Calculated properties

Experimentally, NbO2 (I41/a) has a density of 5.9 g/cm³ (single crystal, 293 K). r²SCAN+D3(BJ) gives NbO2 [P63/mmc, #194] a crystal density of 5.647 g/cm3, a mean distance to the closest neighbouring atom of 2.068 angstrom, a lattice parameter a of 3.006 angstrom, a lattice parameter c of 18.77 angstrom and an average nearest-neighbor distance at the 3-coordinate O site of 2.068 angstrom.
AK13 predicts that AsOF [P21] has a directionally averaged hole effective mass (harmonic mean) of 2.100 m_0.
GGA-PBEsol predicts that GaAl7Sb2As6 [Pm, #6] has a directionally averaged hole effective mass (harmonic mean) of 0.203 m_0.
GGA-PBEsol gives Ni2In5 [C2/m] an average nearest-neighbor distance at the 6-coordinate Ni site of 2.621 angstrom.
r²SCAN predicts that SnO2 [I4/m] (on the lattice of PbO2) has a mean distance to the closest neighbouring atom of 2.123 angstrom and an average nearest-neighbor distance at the 6-coordinate Sn site of 2.159 angstrom.
GGA-PBEsol predicts that TlInO2 [Ima2] has an atomic volume of 18.2 Å^3/atom.
Measurements on unstrained PbSnS2 (teallite, Pnma) find a density of 6.36 g/cm³ (measured specific gravity). r²SCAN+rVV10 gives PbSnS2 [Amm2, #38] ((001) biaxial strain, ε = -1%) a lattice parameter a of 4.104 angstrom, a lattice parameter b of 4.060 angstrom, a lattice parameter c of 11.70 angstrom, a crystal density of 6.645 g/cm3, a mean distance to the closest neighbouring atom of 2.645 angstrom and a minimum first-shell distance around Sn of 2.526 angstrom.
In the lab, unstrained BaSi2 (P-3m1) shows a volume of 25.20 Å³/atom (diffraction). r²SCAN gives trigonal BaSi2 [P-3m1, #164] (uniaxial [11-20] strain of -1.6%) an atomic volume of 25.3 Å^3/atom.
WC gives Ag4AuIn3 [P2/m, #10] a density of electronic states g(E) within roughly 0.2 eV on either side of the Fermi level of 0.279 states/eV per atom.
r²SCAN gives MgZn6Se5Te2 [R3m, #160] ((0001) biaxial strain, ε = -0.8%) a directionally averaged hole effective mass (harmonic mean) of 0.386 m_0, a strain energy of 1.229 meV/atom and a half-trace of the in-plane stress tensor (compression negative) of -0.932 GPa.
HSE gives Ta6CrOsRu4 [Immm, #71] an atomic volume of 15.4 Å^3/atom.
r²SCAN predicts that Zn3GeS4 [Pmm2, #25] has a crystal density of 3.841 g/cm3, a mean distance to the closest neighbouring atom of 2.363 angstrom, a lattice parameter a of 3.834 angstrom, a lattice parameter b of 8.079 angstrom, a lattice parameter c of 5.541 angstrom and an average nearest-neighbor distance at the 4-coordinate Zn site of 2.348 angstrom.